DFT results

Ti2AgAl3 (space group P3m1) was studied in r²SCAN (remark: without LO-TO splitting), where its highest Γ-point phonon frequency equals 338 cm-1.
Within GGA-PBEsol, Mo2 Ta2 V1 (space group No. 166) (remark: without LO-TO splitting) is found to have a highest Γ-point phonon frequency of 233 cm-1.
Within GGA-PBEsol, Ir1 Li1 Sn1 Ti1 (space group No. 216) (remark: without LO-TO splitting) is found to have a highest Γ-point phonon frequency of 407 cm-1.
high-pressure clinoenstatite (MgSiO3) (space group C2/c) (-1.5% biaxial strain in the (001) plane) was studied in rigid-ion Morse (force field) (remark: without LO-TO splitting), where its highest Γ-point phonon frequency equals 1007 cm-1. As measured, unstrained MgSiO3 (R-3) has a highest zone-centre phonon of 802 cm⁻¹ (powder, 293 K, Raman spectroscopy).
Within r²SCAN, As1 Cu1 In2 S2 (space group No. 119) (remark: without LO-TO splitting) is found to have a highest Γ-point phonon frequency of 305 cm-1.
Hg2Zn3S5 (space group R3m) was studied in r²SCAN (remark: without LO-TO splitting), where its highest Γ-point phonon frequency equals 337 cm-1.
Ba1 Ca2 O2 Sr1 Te2 (space group No. 156) was studied in r²SCAN (remark: without LO-TO splitting), where its highest Γ-point phonon frequency equals 552 cm-1.
Within GGA-PBEsol, ordered In0.2Al0.8N (space group No. 160) (remark: without LO-TO splitting) is found to have a highest Γ-point phonon frequency of 839 cm-1.
Al3 As3 B2 P2 (space group No. 160) was studied in GGA-PBEsol (remark: without LO-TO splitting), where its highest Γ-point phonon frequency equals 733 cm-1.
Within MACE-MPA-0 (machine-learned potential), Ga1 La2 Se1 (space group No. 166) (remark: without LO-TO splitting) is found to have a highest Γ-point phonon frequency of 146 cm-1.
Within GGA-PBEsol, Y2HfTi3Ir4 (space group C222) (+1.6% uniaxial strain along [100]) (remark: without LO-TO splitting) is found to have a highest Γ-point phonon frequency of 323 cm-1.
Within rev-vdW-DF2, dithallium oxide (space group No. 164) (remark: without LO-TO splitting) is found to have a highest Γ-point phonon frequency of 297 cm-1.